formula, symmetry, method, average volume per atom [A^3/atom], lab value
Cu2 S2 Se2 Si1 Zn1, No. 5, r2SCAN, 19, -
TlGaCl4, Pnma, r2SCAN+rVV10, 28, -
H4 Li3 Rh1, No. 63, r2SCAN, 9, -
Hg1 Li1 O4 P1, No. 113, r2SCAN, 12, "volume 12.14 Å³/atom (293 K, diffraction)"
Pt(SO4)2, C2/m, r2SCAN+rVV10, 13, -
P3 Sr1, No. 12, r2SCAN, 22, -
Cd1 Hg2 S3, No. 36, r2SCAN+rVV10, 25, -
N2 Pt1 Y2, No. 139, r2SCAN, 15, -
KFe2As2, I4/mmm, r2SCAN, 22, -
Cu2 In2 S5 Zn1, No. 8, r2SCAN, 21, -
Cu2 O5 S2 Sc2 Sr3, No. 139, r2SCAN, 15, volume 15.42 Å³/atom (diffraction)
Ba3SrMg2Si4O14, Cm, r2SCAN, 15, -
In1 O9 Ta3, No. 11, r2SCAN, 12, -
Cr1 In2 O8 Sb1, No. 65, r2SCAN+U, 12, -
Ba(AsF6)2, Pm-3m, r2SCAN, 17, -
O6 Sr2 Ti1 Zr1, No. 87, r2SCAN, 13, -
SrZnOsO5, P-1, r2SCAN, 13, -
Cl4 Na2 Ti1, No. 55, r2SCAN+U, 23, volume 22.92 Å³/atom (diffraction)
La2O2(SeO4), C2/c, r2SCAN, 14, -
Bi2 Mg1 S4, No. 12, r2SCAN, 24, -
Ba1 O6 Pt1 Ru1, No. 149, r2SCAN, 15, -
Y3AsO7, Cmcm, r2SCAN, 12, -
Ir1 O5 Sr2, No. 62, r2SCAN, 14, -
Egyptian blue, No. 130, r2SCAN, 13, volume 12.68 Å³/atom (diffraction)